D019 Al3Y by DFT-LDA → ΔEf -0.47 eV atom⁻¹; vs measured: formation enthalpy -186 kJ/mol (give or take 0.019, at 298 K, by high-temperature Calvet calorimetry)